chalcopyrite InGaP2 was studied in DD-RSH-CAM with spin-orbit coupling, where its computed bandgap energy equals 2.00 eV. Experimentally, InGaP2 (alloy, F-43m) has a band gap of 1.9 eV (295 K).
orthorhombic Fe2MoO4 (molybdenum ferrite) (space group No. 74) was studied in r2SCAN+U, where its magnetization M equals 0.00 μ_B/atom. Experiment gives Fe2MoO4 (inverse spinel, Fd-3m) a saturation moment per atom of 0.0257 μB (0 K).
Within r²SCAN, orthorhombic Ca3TlAs (space group No. 65) is found to have a heat of formation of -0.85 eV atom⁻¹.
CsAlF4 (space group P-62m) was studied in the RPA on formation and cohesion (on PBEsol's orbitals), where its RPA-calculated E_form equals -3.57 eV atom⁻¹ and its RPA cohesive energy equals 4.61 eV atom⁻¹.